DFT results

1. BaAgGaGe2 (I-4m2), (100) facet, 9.2 Å film: HSE density of electronic states g(E) within roughly 0.2 eV on either side of the Fermi level 0.282 states/eV per atom
2. La2CuSi2 (C2/m), (010) facet, 6.3 Å film: r²SCAN electron work function 3.3 eV
3. Ba3Ti2InO9 (P-3m1), neutral V_Ba (site 1 of 2), 30-atom cell, from the pure elements: SevenNet-0 (machine-learned potential) formation enthalpy 8.9 eV
4. SrHfO3 (Cmcm), Re substituting for Sr (8-fold site), 1 in 8: PBEsol+SOC calculated widest gap in the density of states around E_F 1.854 eV, calculated highest occupied to lowest unoccupied eigenvalue gap 0.514 eV; vs experiment: undoped SrHfO3 (cubic perovskite, Pm-3m): band gap 6.1 eV
5. Sr2Ti2As2OF2 (I4/mmm), (100) surface, 8.0 Å film: LDA electron affinity 2.5 eV
6. MgZrSb (I4/mmm), (001) facet, 22.1 Å film: r²SCAN mean NN distance 2.986 angstrom, slab thickness between the outermost nuclei 19.39 angstrom, shortest interatomic contact 2.885 angstrom
7. CuF3 (C2/m), two-dimensional structure, 2 layers: HSE06+D3 net spin moment 0.5 Bohr magnetons per atom
8. Fe2Pt3 (Fdd2), (010) facet, 9.7 Å film: GGA-PBEsol (remark: doubtful: the cells may differ in a second way, such as a distortion that only some of them made, so their differences needn't come from the stated change) mean NN distance 2.566 angstrom, slab thickness between the outermost nuclei 8.487 angstrom, shortest interatomic contact 2.515 angstrom
9. HfTaV2Ge2 (P4mm), Sc_Hf, 1 in 4: r²SCAN substitution energy -0.1 eV
10. Li2NbF6 (P-31m): PET-MAD-S 1.6 (machine-learned potential) volume per atom 11 A^3/atom; vs experiment: volume 10.95 Å³/atom (diffraction)
11. Nb4Sn8S12Se11Cl (P3m1): PBEsol+DMFT maximum dynamically screened moment of a d shell in the paramagnetic state 0.368 Bohr magnetons, max. instantaneous d moment 1.703 Bohr magnetons
12. vacancy-ordered double perovskite Rb2PdBr6, (110) facet, 14.6 Å film: HISS electron affinity 5.6 eV
13. HfZrC (P3m1), neutral C vacancy, 27-atom cell: LDA density of electronic states g(E) within roughly 0.4 eV on either side of the Fermi level 0.846 states/eV per atom
14. BaAg5Zn2 (Immm): mBEEF (remark: doubtful: it includes the strain energy of another functional's geometry) E_f -0.1 eV per atom
15. RaWF6 (R-3m), (11-20) facet, 11.4 Å film: HSE (remark: doubtful: the result may owe much to the strain of another method's geometry) electron affinity 4.2 eV
16. Sc2Zn2Sn (P4/mbm), (100) facet, 6.8 Å film: r²SCAN mean NN distance 2.672 angstrom, slab thickness between the outermost nuclei 5.428 angstrom, shortest interatomic contact 2.478 angstrom
17. MgSnGe2O6 (C2/c), (001) surface, 10.7 Å film: r²SCAN IP 6.2 eV
18. AuZn2Ga, film with its surfaces parallel to the (110) planes, about 7 Å thick, with Hf for the outermost Au: rMS-RPBEl electron work function 3.6 eV
19. NiGaSn (F-43m), neutral Sn_i, 24-atom cell: r²SCAN maximum host-atom displacement 2.946 angstrom
20. PtCu2 (I41/amd), (001) surface, 22.3 Å film: GGA-PBEsol electron work function 5.4 eV
21. WB2 (R-3m): GGA-PBEsol density of electronic states g(E) within roughly 0.4 eV on either side of the Fermi level 0.275 states/eV per atom
22. YSc4 (I4/mmm), (110) surface, 4.7 Å film: LDA (remark: doubtful: it includes the strain energy of another functional's geometry) surface energy γ 1.1 J/m²
23. TiGe2, film with its surfaces parallel to the (0001) planes, about 11 Å thick, with Hf for the outermost Ti: HSE12s electron work function 3.7 eV
24. post-perovskite CaIrO3, Cl_O (4-fold site), 1 in 18: LDA (remark: doubtful: it includes the strain energy of another functional's geometry) substitution energy 3.2 eV